First-principles data

SevenNet-0 (machine-learned potential) gives Fe₂CoNi₅ intermetallic (Pmmm) ((100) in-plane biaxial strain of -0.8%) a volume of 11.0 Å³/atom.
PET-OMat-S (machine-learned potential) gives Hg₆SSe₂Te₃ (P3m1) a volume of 33.2 Å³/atom.
PBE predicts that MoN (molybdenum mononitride) (P-62m) has a volume of 10.9 Å³/atom. When MoN (P63mc) is measured, the volume is 10.01 Å³/atom (diffraction).
PET-OMat-S+D3(BJ) (machine-learned potential) predicts that WMoS₂Se₂ (Pm) ((001) in-plane biaxial strain of +3%) has a volume of 19.4 Å³/atom.
PET-MAD-S 1.6 (machine-learned potential) gives the titanium niobium molybdenum silicide TiNbMoSi₆ (P2) a volume of 13.8 Å³/atom.
PET-OMat-S (machine-learned potential) predicts that AuNiO2 (P-4m2) (+3.6% uniaxial strain along [110]) has a volume of 13.0 Å³/atom.
MACE-MPA-0 (machine-learned potential) predicts that the scandium aluminum nitride Sc₂AlN₃ (Immm) has a volume of 10.5 Å³/atom.
PET-MAD-S 1.6 (machine-learned potential) gives Ge4Si (Imma) (-2.25% biaxial strain in the (010) plane) a volume of 21.6 Å³/atom.
PET-OMAD-S (machine-learned potential) predicts that Ti₈Al₄CN₃ (P2/m) ((001) in-plane biaxial strain of +2%) has a volume of 13.4 Å³/atom.
PET-OMat-S (machine-learned potential) gives the barium nitride Ba₃N (P6₃/mcm) (uniaxial strain ε = -1% along [0001]) a volume of 45.3 Å³/atom.
PBE+D3(BJ) gives MoSTe (R3m) a volume of 19.8 Å³/atom.
PBEsol gives beta-yttrium pyrosilicate (C2/m) a volume of 12.9 Å³/atom. In experiments on it, the volume is 12.92 Å³/atom (280 K, diffraction).
PET-OMat-S (machine-learned potential) gives Sn₄GeSi₇ (Cm) (uniaxial strain ε = +1% along [010]) a volume of 25.6 Å³/atom.
PBE gives A15 Ta₃Si (Pm-3n) a volume of 16.8 Å³/atom.
SCAN predicts that cubic PTO (Pm-3m) (optimized from Pm-3m input geometry) has a volume of 12.2 Å³/atom. Experimentally, PbTiO3 (P4mm) has a volume of 12.66 Å³/atom (90 K, diffraction).
PBEsol gives Sr₂Pd₂Zn intermetallic (C2/c) a volume of 23.2 Å³/atom.
SevenNet-0 (machine-learned potential) predicts that Nb₂CN (P4/mmm) has a volume of 11.2 Å³/atom.
SevenNet-0 (machine-learned potential) predicts that the hafnium tantalum carbide HfTa₂C₃ (P-3m1) (uniaxial strain ε = -0.5% along [1-100]) has a volume of 11.6 Å³/atom.
PBEsol predicts that RuCoNiAl₆ intermetallic (P3m1) has a volume of 15.3 Å³/atom.
PET-OMat-S (machine-learned potential) gives the cobalt platinum silicide CoPt₂Si₆ (I4/mmm) a volume of 15.1 Å³/atom.
MACE-MPA-0 (machine-learned potential) gives Cs2MoNaF6 (Fm-3m) a volume of 18.7 Å³/atom.
rVV10 predicts that the titanium molybdenum selenide TiMoSe₄ (P2/m) has a volume of 21.7 Å³/atom.
PET-OMAD-S (machine-learned potential) predicts that the lead tantalum tin oxide Pb₂TaSnO₆ (P4/mmm) (external pressure of 2.5 GPa) has a volume of 13.3 Å³/atom.
PBE+D3(BJ) gives 3R-MoSSe a volume of 18.3 Å³/atom.